Formula	Space group	Case	observed	Theory	Remark	Result
CNbSiW	P3m1	-	-	GGA-PBE	-	formation energy -0.15 eV atom⁻¹
boron subphosphide	R-3m	-	-	PET-OMat-S (machine-learned potential)	-	mean atomic volume 8.8 Å3/atom
sphalerite (zinc sulfide)	-	-0.8% equibiaxial strain in (001)	unstrained ZnS (F-43m): volume 19.78 Å³/atom (diffraction)	r²SCAN	-	mean atomic volume 19.4 Å3/atom
Ti	Fm-3m	-	Ti (P63/mmc): plasma energy 2.52 eV (Drude fit by eye to infrared optical constants)	GGA-PBEsol	-	N(E) within ~0.4 eV of EF 1.632 states/eV per atom; free-carrier plasma energy averaged over all directions 6.024 eV; direction-averaged ρλ 5.272 10⁻¹⁶ Ω m²
NSc4Se3	Pm-3m	-	-	DFT-LDA	doubtful: it includes the strain energy of another functional's geometry	formation energy -1.59 eV atom⁻¹
rock-salt sodium iodide	-	-	volume 33.90 Å³/atom (diffraction)	GGA-PBEsol	-	mean atomic volume 32.9 Å3/atom
Au5Sn	R32	+1.6% uniaxial strain along [0001]	-	rev-vdW-DF2	-	N(E) within ~0.2 eV of EF 0.247 states/eV per atom
Heusler LiAg2Sn	Fm-3m	-	-	GGA-PBEsol	-	C44 47.25 GPa; VRH Poisson's ratio 0.371